With v2-sregTM, we obtain for the (101) surface of LaY4Al5 in P4/mmm (10.6 Å film) a density of states within about 0.2 eV of the Fermi level of 0.723 states/eV per atom. With DFT (r2SCAN), we obtain for Sr3CaSn2O8 in Amm2 (remark: doubtful) a hole mass (harmonic mean over directions) of 1.374 m_e. Calculations on a neutral O interstitial in MgAgF4 in P21/c (24-atom cell, from the pure elements) with DFT (LDA) (remark: doubtful: it includes the strain energy of another functional's geometry) yield a defect formation energy of 1.72 eV. With DFT (r2SCAN), we obtain for In substituting for Pd (site 1 of 3) in Ca2Pd4AgSb3 in P-4m2 (25% In) a lattice constant a of 4.317 Å, a lattice constant c of 12.22 Å, a mean distance from the doped site to its 4 nearest neighbours of 2.851 Å and a change in volume per atom of 4.119 %. Calculations on neutral antisite indium on the palladium sublattice (next to 3 Hf, 3 In, 4 Pd and 1 Zr) in HfZrPd4In2 in P-6m2 (vs. pure elements, 32 atoms/cell) with PET-OMAD-S (machine-learned potential) yield a defect formation energy of 1.18 eV. Calculations on Y2GaSi2 in Immm with r2SCAN+D3(BJ) yield a volume of 20.1 Å³/atom. Calculations on a (001) slab of Ir2Ni in Immm (11.7 Å thin film) with LDA (VWN) (remark: doubtful: it includes the strain energy of another functional's geometry) yield a surface energy of 4.02 J/m2. Calculations on a neutral strontium vacancy (next to 1 Au, 8 Sn and 5 Sr) in Sr5Au2Sn5 in C2/m (36-atom host supercell) with DFT (r2SCAN) yield a mean outward shift of the defect site's first shell of neighbours of -0.112 Å and a largest shift of a host atom of 0.484 Å. Calculations on a neutral lanthanum vacancy (next to 4 As, 4 Ge and 8 Pd) in La2Pd4Ge3As in P4mm (30-atom host supercell) with DFT (r2SCAN) yield a density of states within about 0.4 eV of the Fermi level of 0.538 states/eV per atom. Calculations on Nb3V3Fe2 in Fmmm with OFR2 (remark: doubtful: it includes the strain energy of another functional's geometry) yield an energy of mixing from Nb3Fe and V3Fe in the P4/mmm structure of 102.5 meV/atom. Calculations on the (001) surface of TiPdP in Pnma (7.3 Å film) with HSE12s (remark: doubtful: it includes the strain energy of another functional's geometry) yield a surface energy of 1.75 J/m2. Calculations on a (100) slab of LaCoPO in P4/nmm (7.8 Å thin film) with DFT (LDA) yield a work function of 3.85 eV. With DFT-PBEsol, we obtain for VCo2Ni in R-3m a density of states within about 0.4 eV of the Fermi level of 0.855 states/eV per atom, a spin polarisation near the Fermi level of -13.18 % and a largest spin moment on one atom of 0.361 μB. With PET-MAD-S 1.6 (machine-learned potential), we obtain for the neutral gold self-interstitial in Pd11Au4In9 in Cmmm (vs. pure elements, 48 atoms/cell) a defect formation energy of 1.88 eV. With DFT (r2SCAN), we obtain for Mn2Pt5Zn in Pbam a volume of 14.7 Å³/atom. With DFT-PBEsol, we obtain for a substitutional antimony impurity at the niobium site in double perovskite Ba2DyNbO6 (1/4 substitution) a lattice constant a of 8.412 Å, a mean distance from the doped site to its 6 nearest neighbours of 1.999 Å and a change in volume per atom of -0.022 %. With hybrid DFT (HSE06), we obtain for a substitutional lead impurity at the tin site in SnGe2Si5 in Amm2 (1/4 substitution) (remark: doubtful: it includes the strain energy of another functional's geometry) a substitution energy of 0.75 eV. Calculations on a two-dimensional structure of SnHfSe3 in P21/m (1 layer thick) with optB88-vdW yield an energy of formation of -0.95 eV/atom. Calculations on AgZnInS3 in P1 with DFT-PBEsol (remark: doubtful: it relaxed to a cell whose proportions differ from the given one's by over 8%) yield an onset of strong absorption (10 per μm) of 2.298 eV, a reflectance at 589 nm of 25.08 %, a refractive index at 589 nm of 2.957, an extinction coefficient at 589 nm of 0.360, a refractive index at 193 nm of 2.384 and an extinction coefficient at 193 nm of 1.896. Calculations on a neutral Al vacancy (6-fold site) in Y3PdAl5 in P31m (27-atom cell, from the pure elements) with vdW-DF2 (remark: doubtful: it includes the strain energy of another functional's geometry) yield a defect formation energy of 1.86 eV. With PBEsol+D3, we obtain for a film with its surfaces parallel to the (010) planes of AuAg4Sn (around 9 Å in thickness, indices relative to the ordered structure's axes, outermost Sn exchanged for In) a work function of 4.26 eV. With mBEEF, we obtain for V12CoPd3 in Fm-3 (remark: doubtful: it includes the strain energy of another functional's geometry) an energy of formation of -0.21 eV/atom. With DD-RSH-CAM, we obtain for a substitutional aluminum impurity at the boron site in K3YB2O6 in Pnnm (Al doping level: 25%) a calculated widest gap near the Fermi level of 6.751 eV and a calculated gap between filled and empty levels of 6.751 eV. With DFT (r2SCAN), we obtain for neutral carbon in an interstitial position in Yb5Sn3 in I4/mcm (32-atom host supercell) (remark: doubtful) a density of states within about 0.4 eV of the Fermi level of 8.114 states/eV per atom. With PET-OMat-S (machine-learned potential), we obtain for a neutral sulfur vacancy in a sheet of RuS (36-atom cell, Ru-rich growth conditions) a defect formation energy of 3.58 eV. With DFT (r2SCAN), we obtain for the neutral barium self-interstitial in Ba2Ag3ZnAl4 in P-4m2 (30-atom host supercell) a density of states within about 0.4 eV of the Fermi level of 0.474 states/eV per atom. With r2SCAN+rVV10, we obtain for a (001) slab of KGaSe2 in C2/c (10.7 Å thin film) a surface energy of 0.43 J/m2. Calculations on δ′-Ti2N in I41/amd with TM yield a density of states within about 0.4 eV of the Fermi level of 0.470 states/eV per atom. Calculations on Li2Sc2Ti3RuO12 in P1 with DFT-PBEsol yield an energy of formation of -2.82 eV/atom. With DFT (r2SCAN), we obtain for a substitutional tungsten impurity at the tantalum site in a sheet of TaMoS2Te2 (1/6 substitution) a density of states within about 0.4 eV of the Fermi level of 0.505 states/eV per atom. With PET-OMat-S+D3(BJ) (machine-learned potential), we obtain for a substitutional antimony impurity at the tellurium site in K2TeS3 in P21/c (1/4 substitution) a substitution energy of 0.15 eV. With HSE12s, we obtain for LaAl in Cmcm a calculated band gap of 0.00 eV. In experiments on it, the band gap is 0 eV (a metal, no gap).